Calculated properties

crystal; space group; system; method; result; observed
(100) tetragonal sodium tetraselenophosphate surface; P4̄2₁c, tetragonal; 11.0 Å thick film; PBE; "mean nearest-neighbor separation 2.515 angstrom; slab thickness between the outermost nuclei 10.26 angstrom; shortest interatomic distance 2.214 angstrom"; -
monoclinic ordered Hg₀.₂₅Zn₀.₇₅Se; Cm, monoclinic; -; Stillinger-Weber (force field); volume 24.0 Å³/atom; -
(001) B27 titanium monosilicide surface; -; 12.4 Å thick film; PBEsol; workfunction 4.12 eV; -
alpha-germanium(II) selenide; Pnma, orthorhombic; 2D slab, 3 layers thick; PW91; computed minimum direct band gap 0.936 eV; GeSe (Pnma): smallest direct gap 1.52 eV (nanostructure, 4 layers, diffuse reflectance)